DFT results

| Crystal | Space group | Case | Method | Remark | Result | measured |
|---|---|---|---|---|---|---|
| Nb5MoN6 | Amm2, orthorhombic | - | PET-OMAD-S (machine-learned potential) | without LO-TO splitting | highest Γ-point phonon frequency 656 cm^-1 | - |
| SiGe | P-6m2, hexagonal | biaxially strained by -0.8% in the (0001) plane | LDA | - | calculated bandgap energy 0.18 eV | Si0.5Ge0.5 (alloy, amorphous): optical gap 1.45 eV (film, hydrogenated a-Si,Ge:H, about 50 at.% Ge, glow discharge, Tauc plot) |
| CdZn2Te3 | C2221, orthorhombic | - | PET-OMAD-S+D3(BJ) (machine-learned potential) | - | ΔE_f -0.29 eV atom⁻¹ | - |
| GeS (germanium monosulfide) | R3m, rhombohedral | biaxially strained by -0.75% in the (0001) plane | AM05 | - | energy difference ΔE with respect to the unstrained lattice 0.821 meV atom⁻¹; mean biaxial stress (tension positive) -0.852 GPa | - |
| Li2MnF6 (lithium hexafluoromanganate(IV)) | P42/mnm, tetragonal | biaxially strained by -2.4% in the (001) plane | MACE-MPA-0 (machine-learned potential) | - | energy difference ΔE with respect to the unstrained lattice 4.456 meV atom⁻¹; mean biaxial stress (tension positive) -2.903 GPa | - |
| CuMnHf2F11 | C2/m | - | PBE+U | - | maximum site-projected spin moment 4.700 Bohr magnetons | - |
| Ba2AgSb | Fm-3m, cubic | biaxially strained by -1.5% in the (001) plane | optB88-vdW | - | V/N 36.1 Å³ per atom | - |
| Sn2SSe | R-3m, rhombohedral | keeping the Pb2SSe lattice | PBE | - | average nearest-neighbour interatomic distance 3.033 angstrom; Sn-site bond length averaged over the 6 nearest neighbours 3.052 angstrom | - |
| GaAl5P3As3 | P3m1, trigonal | - | rev-vdW-DF2 | - | hole conductivity effective mass (directional harmonic mean) 0.261 mₑ | - |
| CuAlCl2Br2 | Cm, monoclinic | - | HSE06 | - | calculated bandgap energy 3.17 eV | CuAlCl2Br2 (alloy, P-42c): optical gap 4.39 eV (diffuse reflectance onset) |
| demicheleite-(Cl) (bismuth sulfochloride) | - | biaxially strained by +3% in the (001) plane, cell otherwise fixed | PET-OMat-S+D3(BJ) (machine-learned potential) | - | energy difference ΔE with respect to the unstrained lattice 8.285 meV atom⁻¹; mean biaxial stress (tension positive) 1.614 GPa | - |
| AlB4N5 | R3m | - | PBEsol | - | hole conductivity effective mass (directional harmonic mean) 0.969 mₑ | - |
| Ga2ScAlO6 | R3, rhombohedral | ordered, space group R3, 88% unlike pairs | LDA | doubtful: it includes the strain energy of another functional's geometry | relative energy vs. the R3 ordering with 75% heteroatomic pairs 5.111 meV atom⁻¹ | - |
| beta-Zr2N2S | - | - | LDA | - | hole conductivity effective mass (directional harmonic mean) 0.449 mₑ | - |
| WNbS3Se | P3m1, trigonal | - | LDA | - | DOS within ~0.2 eV of E_F 0.463 states/eV per atom | - |
| LaLuTi2O6 | I-42m, tetragonal | keeping the LaLuAl2O6 lattice | r2SCAN | - | DOS within ~0.2 eV of E_F 0.490 states/eV per atom | - |
| Pd2Ni3 | Immm, orthorhombic | NSP calculation | PBE | doubtful | DOS within ~0.4 eV of E_F 1.898 states/eV per atom | - |
| WTaAl10 | P312, trigonal | - | SevenNet-l3i5 (machine-learned potential) | - | bulk elastic modulus 126 GPa | - |
| Mo2S3Se | - | sheet, +1% biaxial strain in its plane | HSE06 | doubtful | ionization energy 6.38 eV | - |
| InGa2P2As | Imm2 | - | GFN1-xTB (tight binding) | - | shear modulus (VRH average) 31.52 GPa; E_Hill 81.86 GPa | - |
| 21R-SiC | R3m | - | TPSS | - | calculated bandgap energy 1.82 eV | band gap 2.86 eV (21R, exciton energy gap, at 4.2 or 6 K) |
| GaAlN2 | P3m1, trigonal | - | LDA | - | ΔE_f -1.19 eV atom⁻¹ | - |
| HgZnGaP2 | P2/m, monoclinic | - | PBEsol | - | DOS within ~0.2 eV of E_F 0.352 states/eV per atom | - |
| AuNi2 | Immm, orthorhombic | keeping the PtNi2 lattice | PBE | - | calculated bandgap energy 0.00 eV | - |